DFT results

## Mg4Te3Br2 (space group I-4m2, tetragonal)
HSE06 results
calculated least direct gap: 3.33 eV

## monoclinic LaTaO4 (space group P21/c)
HSE06 results
calculated least direct gap: 5.17 eV

## magnesium germanium nitride (space group P41212, tetragonal)
HSE06 results
calculated least direct gap: 3.96 eV
calculated band gap with spin-orbit coupling: 3.96 eV
experiment: MgGeN2 (Pna21): band gap = 4.28 eV (film, optical transmittance)

## WTaKO6 (space group P3, trigonal)
r²SCANh results
calculated least direct gap: 5.20 eV
calculated band gap with spin-orbit coupling: 5.07 eV
density: 5.92 g/cm³
energy above competing phases: 62 meV/atom